First-principles data

Q: What does HSE06 give for ordered Mg0.25Cd0.25Zn0.5Se (I-42m)?
A: The calculated electronic band gap is 2.39 eV.

Task: estimate the HSE06 result for RhLiS2 (P-3m1).
Answer: lattice parameter along the a axis 3.542 Å, unit cell dimension c 5.725 Å, ρ 4.643 g/cc, average nearest-neighbor distance ⟨d_NN⟩ 2.441 Å and average distance d_avg from Li to the 8 nearest atoms 2.685 Å

Q: What does PBEsol give for ordered In0.75Al0.25As0.5Sb0.5 (P3m1)?
A: The VRH shear modulus G is 22.86 GPa, the Young's modulus E in the Hill approximation is 59.54 GPa, the stiffness matrix element C11 is 81.15 GPa, the stiffness matrix element C12 is 36.88 GPa, the stiffness matrix element C13 is 28.47 GPa and the stiffness matrix element C33 is 102.0 GPa.

Q: What does HISS give for Ba2CaB2S6 (C2/m)?
A: The V/N is 24.0 A^3/atom.

Task: estimate the PBEsol result for PdNb3 (Cmmm).
Answer: V/N 16.7 A^3/atom

Task: estimate the r2SCAN result for Pt2W (Cmcm).
Answer: electron-phonon coupling constant λ 0.366 and 300 K electron mean free path 9.207 nm

Q: What does PBEsol give for ordered In0.25Al0.75As0.5Sb0.5 (R3m)?
A: The lowest Γ-point phonon frequency excluding acoustic modes (imaginary reported as negative) is 37.68 cm-1.

Q: What does PBEsol give for ordered Cs2SiAs0.5P1.5 (Cm)?
A: The formation enthalpy is -0.52 eV/atom.

Q: What does r2SCAN give for Cu3Au5 (P4/mmm)?
A: The V/N is 15.3 A^3/atom.

Q: What does SevenNet-l3i5 (machine-learned potential) give for CuPdSb2 (P-3m1)?
A: The lowest Γ-point phonon frequency excluding acoustic modes (imaginary reported as negative) is 79.88 cm-1.

Q: What does r2SCAN+D3(BJ) give for Pd2MoZr3Si3 (Amm2)?
A: The formation enthalpy is -0.95 eV/atom.

Measurements on SnPtSc (P-62c) find a volume of 19.13 Å³/atom (diffraction).
Q: What does r2SCAN give for SnPtSc (P63mc)?
A: The V/N is 20.2 A^3/atom.